When Pt₂Pd₂Si₃Ge (space group #6) is calculated with MS2, the mean density of states in a window of roughly ±0.2 eV centred on EF is 0.273 states/eV per atom.
We ran PW91 on CdCu (space group #99) and found that its mean density of states in a window of roughly ±0.2 eV centred on EF is 0.282 states/eV per atom.
We ran PBEsol on TiMoSeS (space group #156) (-1.5% uniaxial strain along [11-20]) and found that its mean density of states in a window of roughly ±0.2 eV centred on EF is 0.683 states/eV per atom, its Fermi-surface average of vF is 3.833 10⁵ m/s, its E_strained − E_unstrained is 2.082 meV/atom and its uniaxial stress σ (positive in tension) is -2.830 GPa.
We ran LDA on WN (space group P63mc) and found that its mean density of states in a window of roughly ±0.2 eV centred on EF is 0.640 states/eV per atom, its Fermi-surface average of vF is 4.112 10⁵ m/s and its ΔE relative to the WC-type structure is 78.72 meV/atom.
When CoSe (space group #194) (-3.6% uniaxial strain along [0001]) is calculated with r2SCAN, the mean density of states in a window of roughly ±0.2 eV centred on EF is 0.831 states/eV per atom, the E_strained − E_unstrained is 7.420 meV/atom and the uniaxial stress σ (positive in tension) is -4.864 GPa.
When TaSiGe₂ (space group #160) is calculated with LAK, the mean density of states in a window of roughly ±0.2 eV centred on EF is 0.604 states/eV per atom and the Fermi-surface average of vF is 3.018 10⁵ m/s.
We ran WC on ReRu (space group #156) (-3% biaxial strain in the (0001) plane) and found that its mean density of states in a window of roughly ±0.2 eV centred on EF is 0.747 states/eV per atom.
When TiPt (space group #51) (on the lattice of TiAu) is calculated with PBE, the mean density of states in a window of roughly ±0.2 eV centred on EF is 1.356 states/eV per atom, the Fermi-surface average of vF is 2.488 10⁵ m/s, the isotropically averaged Drude plasma energy is 4.126 eV and the direction-averaged ρλ is 9.032 10⁻¹⁶ Ω m².
In experiments on unstrained Co0.75Mn0.25 (alloy, Fm-3m), the ordered moment is 0.6 μB (for Co, average moment). When MnCo₃ (space group #123) (+1% biaxial strain in the (001) plane) is calculated with r2SCAN+rVV10, the mean density of states in a window of roughly ±0.2 eV centred on EF is 0.780 states/eV per atom, the Fermi-surface average of vF is 2.847 10⁵ m/s, the degree of spin polarisation around EF is -64.11 % and the largest local spin magnetic moment μ_spin is 3.334 Bohr magnetons.
When MoZrTi₂Si₄ (space group #47) is calculated with PBE, the mean density of states in a window of roughly ±0.2 eV centred on EF is 0.507 states/eV per atom.
When Pd2GeSi (space group P21/m) (on the lattice of Ni2GeSi) is calculated with optB86b-vdW, the mean density of states in a window of roughly ±0.2 eV centred on EF is 0.194 states/eV per atom.
When ZrN (space group #194) (+1.5% uniaxial strain along [11-20], other dimensions held) is calculated with LDA, the mean density of states in a window of roughly ±0.2 eV centred on EF is 0.256 states/eV per atom, the E_strained − E_unstrained is 3.910 meV/atom and the uniaxial stress σ (positive in tension) is 7.465 GPa.